Simulation summary

ZrMo2N3 [P4/nmm] was studied in rev-vdW-DF2 (remark: doubtful: it includes the strain energy of another functional's geometry), where its ΔEf equals -0.86 eV atom⁻¹.
Within HISS, Ag3PS4 [I-42m] is found to have a calculated direct band gap of 3.008 eV. In the lab, Ag3PS4 (Pmn21) shows a band gap of 2.43 eV (powder, diffuse reflectance).
Within DFT-r2SCAN, Mg3BeSe2Te2 [R3m] is found to have a ΔEf of -1.07 eV atom⁻¹.
TiW2C2 [Immm] was studied in GAM, where its ΔEf equals 0.12 eV atom⁻¹.
Ti2Ta5Nb [I4/mmm] was studied in TM, where its N(E) within ~0.2 eV of EF equals 1.604 states/eV per atom.
beta-Cu2HgI4 [I-42m] was studied in rMS-RPBEl, where its volume equals 35.6 Å³ per atom. Experiment gives it a volume of 32.45 Å³/atom (diffraction).
TaNi [P4/mmm] was studied in DFT-PBEsol, where its elastic stiffness constant C13 equals 181.2 GPa, its elastic stiffness constant C33 equals 316.0 GPa, its elastic stiffness constant C44 equals 113.0 GPa, its Poisson's ratio from the Hill-averaged bulk and shear moduli equals 0.381, its speed of sound (longitudinal, polycrystalline) equals 4.590 km s⁻¹ and its speed of sound (shear waves, polycrystal) equals 2.017 km s⁻¹.
Within DFT-r2SCAN, Na2MgSnSe4 [I-4] (pressure: 2 GPa) is found to have a lattice parameter along the a axis of 6.929 Å, a lattice parameter c of 8.864 Å, a volumetric mass density of 3.940 g/cm³, a ⟨dNN⟩ of 2.610 Å, a shortest center-to-vertex distance in the Sn coordination polyhedron of 2.519 Å and a longest Sn bond length in the first coordination shell of 2.519 Å.